DFT results

1. tetragonal CuAl3As2Se2 (space group P-4m2, no. 115): r2SCAN cell volume per atom 22.2 Å³/atom
2. MgTi2Rh2Sn2 (space group I-42d): r2SCAN cell volume per atom 17.6 Å³/atom
3. tetragonal WGeSi (space group I4mm, no. 107): r²SCAN+rVV10 cell volume per atom 14.1 Å³/atom
4. tetragonal AlPS4 (aluminum thiophosphate) (space group P-42m, no. 111): optB86b-vdW cell volume per atom 25.6 Å³/atom [observed: AlPS4 (P222): volume = 23.99 Å³/atom (diffraction)]
5. PtZnGe (space group Pnma): PBEsol cell volume per atom 17.1 Å³/atom
6. paralaurionite (lead hydroxychloride): rev-vdW-DF2 cell volume per atom 17.7 Å³/atom [observed: volume = 17.49 Å³/atom (diffraction)]
7. LiCoTi2O6 (space group R3): r²SCAN+rVV10 cell volume per atom 9.4 Å³/atom
8. Sr2Mg2In (space group Immm): PBEsol cell volume per atom 32.2 Å³/atom
9. hexagonal TlZrS2 (space group P6_3/mmc, no. 194): r2SCAN cell volume per atom 26.1 Å³/atom
10. orthorhombic TlCuO (space group Cmcm, no. 63): HSE06 cell volume per atom 20.6 Å³/atom
11. rhombohedral InGeSe (space group R-3m, no. 166): r²SCAN+rVV10 cell volume per atom 27.3 Å³/atom
12. trigonal SnSb2Te3 (space group P-3m1, no. 164): r2SCAN cell volume per atom 31.2 Å³/atom
13. hexagonal NaNiAsH (space group P-6m2, no. 187): r2SCAN cell volume per atom 12.7 Å³/atom
14. LuYSc2O6 (space group Pmc21): r2SCAN cell volume per atom 12.1 Å³/atom
15. monoclinic AuHS (space group C2/m, no. 12): r²SCAN+D4 cell volume per atom 18.8 Å³/atom
16. hexagonal Nb2BeBP (space group P-6m2, no. 187): r2SCAN cell volume per atom 12.4 Å³/atom